First-principles data

vacancy-ordered double perovskite potassium hexachlorotitanate(IV) [No. 225] by PBEsol → volume 25 Å³/atom; vs expt.: volume 26.08 Å³/atom (diffraction)
MoSi2-type Cr$_{2}$Al by PBE → density of states within about 0.2 eV of the Fermi level 0.856 states/eV per atom, mean Fermi velocity 2.683 10⁵ m/s
CaCl2 [Fm-3m] by PET-MAD-S 1.6 (machine-learned potential) → shear modulus (Hill average) 15.14 GPa, Young's modulus (Hill average) 40.84 GPa, elastic constant C11 98.73 GPa, elastic constant C12 18.00 GPa, elastic constant C44 6.74 GPa
WMo3N4 [P-3m1], +2% uniaxial strain along [1-100] by PBE → computed band gap 0.0 eV
Ge$_{2}$SnTiO$_{6}$ [No. 25] by HSEsol → computed band gap 2.7 eV
TaPtSe4 [C2/m], at 2 GPa by LDA → volume 21 Å³/atom
CdI2-type MgI2 [P-3m1], +1.6% biaxial strain in the (0001) plane by r²SCAN+D3(BJ) (remark: without LO-TO splitting) → top optical phonon 254 cm-1
Li$_{4}$CaCdSi$_{2}$ [No. 166] by PBE → density of states within about 0.2 eV of the Fermi level 0.210 states/eV per atom